Simulation summary

PdPtF6 (palladium platinum fluoride) (R-3, #148) by rev-vdW-DF2 → V/N 13 A^3/atom [measured: volume = 13.11 Å³/atom (diffraction)]
MgSnO3 (magnesium tin oxide) (P2_1/m, #11), (001) biaxial strain, ε = -1.5% by r2SCAN+D3(BJ) → minimum optical phonon frequency ω_min at the Γ point (imaginary modes negative) 85.97 cm-1
CuAlSnS4 (copper aluminum tin sulfide) (I-4, #82) by DFT (PBEsol) → minimum optical phonon frequency ω_min at the Γ point (imaginary modes negative) 83.81 cm-1
SrLa2AlC (strontium lanthanum aluminum carbide) (P4/mmm, #123) by r2SCAN+D4 → formation energy per atom -0.1 eV/atom
YNi4Ge (yttrium nickel germanide) (Cmmm, #65) by DFT (r2SCAN) → a-axis length 5.002 Å, lattice parameter b 8.302 Å, cell length c 3.966 Å, density 7.992 g/cc, nearest-neighbor distance averaged over all atoms 2.477 Å, mean separation ⟨d⟩ between yttrium and its 18 closest neighbors 3.044 Å
Zr2AsP (R3m, #160) by DFT (r2SCAN) → formation energy per atom -1.5 eV/atom
AgInCl4 (silver indium chloride) (I-4, #82), external pressure of 1.5 GPa by DFT (r2SCAN) (remark: doubtful: two programs disagree under PBEsol) → cell length c 11.26 Å
TiRhAs (F-43m) by MS2 → formation energy per atom -0.9 eV/atom